Computed values

PtAgRu3 (space group R3m) / PET-OMAD-S (machine-learned potential) / polycrystalline shear modulus in the Voigt-Reuss-Hill approximation: 104.2 GPa / Hill Young's modulus E<sub>H</sub>: 273.0 GPa / elastic constant C<sub>11</sub>: 443.5 GPa / elastic constant C<sub>12</sub>: 195.4 GPa / elastic constant C<sub>13</sub>: 126.2 GPa / elastic constant C<sub>33</sub>: 392.6 GPa
α-Sn (space group Fd-3m) / GFN1-xTB (tight binding) / polycrystalline shear modulus in the Voigt-Reuss-Hill approximation: 17.95 GPa / Hill Young's modulus E<sub>H</sub>: 48.88 GPa / elastic constant C<sub>11</sub>: 74.52 GPa / elastic constant C<sub>12</sub>: 50.83 GPa / elastic constant C<sub>44</sub>: 23.73 GPa / Hill-averaged Poisson ratio: 0.361 [expt.: C11 69 GPa (gray tin, 300 K), C12 29.3 GPa (semiconducting form), C44 36.2 GPa (gray tin); Sn (tetragonal, I41/amd): shear modulus 18.4 GPa; Sn (β (tetragonal), I41/amd): Young's modulus 44 GPa; Sn (β (white), I41/amd): Poisson's ratio 0.332]
stishovite (SiO<sub>2</sub>) (space group P4<sub>2</sub>/mnm), external pressure of 8 GPa / MACE-MPA-0+D3(BJ) (machine-learned potential) / polycrystalline shear modulus in the Voigt-Reuss-Hill approximation: 222.7 GPa / Hill Young's modulus E<sub>H</sub>: 545.9 GPa / elastic constant C<sub>11</sub>: 481.4 GPa / elastic constant C<sub>12</sub>: 234.3 GPa / elastic constant C<sub>13</sub>: 217.2 GPa / elastic constant C<sub>33</sub>: 727.7 GPa [expt.: SiO2 (P42/mnm) at ambient pressure: Young's modulus 531 GPa (ultrasonic sound velocities); SiO2 (stishovite (rutile structure), P42/mnm) at ambient pressure: C11 453 GPa (298 K), C12 211 GPa (298 K), C13 203 GPa (298 K), C33 776 GPa (298 K); SiO2 (stishovite, P42/mnm) at ambient pressure: shear modulus 220 GPa]
zinc-blende CdS (space group F-43m) / DFT-LDA / polycrystalline shear modulus in the Voigt-Reuss-Hill approximation: 18.92 GPa / Hill Young's modulus E<sub>H</sub>: 52.06 GPa / elastic constant C<sub>11</sub>: 84.24 GPa / elastic constant C<sub>12</sub>: 62.50 GPa / elastic constant C<sub>44</sub>: 27.43 GPa [expt.: CdS (hexagonal, P63mc): shear modulus 15 GPa (polycrystal, 293 K), Young's modulus 42 GPa (polycrystal, 293 K)]
NiS (space group P4<sub>2</sub>/mmc) / DFT (PBEsol) / polycrystalline shear modulus in the Voigt-Reuss-Hill approximation: 22.26 GPa / Hill Young's modulus E<sub>H</sub>: 62.92 GPa / elastic constant C<sub>11</sub>: 187.0 GPa / elastic constant C<sub>12</sub>: 42.72 GPa / elastic constant C<sub>13</sub>: 109.0 GPa / elastic constant C<sub>33</sub>: 253.9 GPa
FeVLi<sub>2</sub>S<sub>4</sub> (space group C2/m) / SevenNet-0 (machine-learned potential) / polycrystalline shear modulus in the Voigt-Reuss-Hill approximation: 21.48 GPa / Hill Young's modulus E<sub>H</sub>: 56.27 GPa
rocksalt VN / GFN1-xTB (tight binding) / polycrystalline shear modulus in the Voigt-Reuss-Hill approximation: 44.49 GPa / Hill Young's modulus E<sub>H</sub>: 122.3 GPa / elastic constant C<sub>11</sub>: 215.3 GPa / elastic constant C<sub>12</sub>: 137.2 GPa / elastic constant C<sub>44</sub>: 48.51 GPa [expt.: shear modulus 159 GPa (isotropic average), Young's modulus 357 GPa (NaCl type); VN (Fm-3m): C11 533 GPa (film, line-focus acoustic microscopy), C44 133 GPa (film, line-focus acoustic microscopy); VN (cubic, Fm-3m): C12 142 GPa (epitaxial single-crystal film on MgO(001), 2.6 um thick, SAW velocity directional variation)]
In<sub>3</sub>NPAs (space group Imm2) / DFT (PBEsol) / polycrystalline shear modulus in the Voigt-Reuss-Hill approximation: 30.42 GPa / Hill Young's modulus E<sub>H</sub>: 80.61 GPa / Hill-averaged Poisson ratio: 0.325 / estimated Vickers hardness (empirical correlation): 4.594 GPa / v<sub>L</sub> (polycrystal): 4.526 km/s / aggregate shear-wave velocity V<sub>S</sub>: 2.305 km/s
ThAu2 (space group P6/mmm), at 3 GPa / MACE-MPA-0 (machine-learned potential) / polycrystalline shear modulus in the Voigt-Reuss-Hill approximation: 35.72 GPa / Hill Young's modulus E<sub>H</sub>: 98.79 GPa / elastic constant C<sub>11</sub>: 226.9 GPa / elastic constant C<sub>12</sub>: 149.9 GPa / elastic constant C<sub>13</sub>: 97.23 GPa / elastic constant C<sub>33</sub>: 163.7 GPa
TiSiC2 (space group P3m1) / MACE-MPA-0 (machine-learned potential) / polycrystalline shear modulus in the Voigt-Reuss-Hill approximation: 55.51 GPa / Hill Young's modulus E<sub>H</sub>: 148.9 GPa / elastic constant C<sub>11</sub>: 284.9 GPa / elastic constant C<sub>12</sub>: 125.5 GPa / elastic constant C<sub>13</sub>: 134.4 GPa / elastic constant C<sub>33</sub>: 147.0 GPa
ZnAgPt<sub>2</sub> (space group Pmmm) / PET-MAD-S 1.6 (machine-learned potential) / polycrystalline shear modulus in the Voigt-Reuss-Hill approximation: 41.15 GPa / Hill Young's modulus E<sub>H</sub>: 113.5 GPa / Hill-averaged Poisson ratio: 0.379 / v<sub>L</sub> (polycrystal): 3.726 km/s / aggregate shear-wave velocity V<sub>S</sub>: 1.644 km/s / Debye temperature (elastic): 222.2 K
Cd2AsI (space group P3m1) / PBE+D3(BJ) (remark: doubtful: the k-mesh, or the interpolation on it, may be too coarse) / polycrystalline shear modulus in the Voigt-Reuss-Hill approximation: 5.27 GPa / Hill Young's modulus E<sub>H</sub>: 14.87 GPa / elastic constant C<sub>11</sub>: 51.10 GPa / elastic constant C<sub>12</sub>: 42.50 GPa / Hill-averaged Poisson ratio: 0.410 / v<sub>L</sub> (polycrystal): 2.544 km/s